TaPd2 [Cmcm], (001) in-plane biaxial strain of +1.6%, no out-of-plane cell relaxation / r²SCAN / near-Fermi-level density of states (DOS, window half-width ≈ 0.2 eV) 0.461 states/eV per atom
Hg3MgSe4 [R3m] / PET-OMat-S (machine-learned potential) (remark: without LO-TO splitting) / top zone-centre optical mode 269 cm-1
TaWMo3 [I4mm] / optB88-vdW / calculated band gap 0.00 eV
ordered K0.5Na0.5O3At [R3] / PBEsol0 / volume 15.6 A^3/atom
NaRa2O6Br [Fm-3m], -1.5% biaxial strain in the (001) plane, other dimensions held / r²SCAN / calculated band gap 1.40 eV
ordered MgHf0.5Ti0.5N2 [P2/m] / MN15-L (remark: doubtful) / electron effective mass 0.42 mₑ
HfWSi2C4 [P3m1] / AM05 / volume 12.1 A^3/atom
BeCdO2 [I-42d], P = 12 GPa / r2SCAN+D3(BJ)-ATM / volume 9.5 A^3/atom
ordered Ga0.25Al0.75N [R-3m], uniaxially strained by -0.75% along [1-100] / r²SCAN (remark: without LO-TO splitting) / top zone-centre optical mode 842 cm-1
LaCuO3 [R-3c], uniaxially strained by -1.2% along [0001] / WC / calculated band gap 0.00 eV
gamma-CuBr [F-43m], at 0.5 GPa / AM05 / volume 21.8 A^3/atom [experiment: CuBr (F-43m) at ambient pressure: volume 23.03 Å³/atom (diffraction)]
Ni2Au [I4/mmm] / LDA / calculated band gap 0.00 eV
Mn2FeAl [P4/mmm] / WC / near-Fermi-level density of states (DOS, window half-width ≈ 0.4 eV) 0.914 states/eV per atom / spin polarisation near the Fermi level 8.78 % / max. atomic spin moment m_s 1.775 μB
RbP3 [I4/mcm] / PBEsol / E_f 0.15 eV per atom
NaNiO2 [P2_1/c] / HSE06 / calculated band gap 2.05 eV
Hf2W2N3 [Imm2] / AM05 / volume 11.6 A^3/atom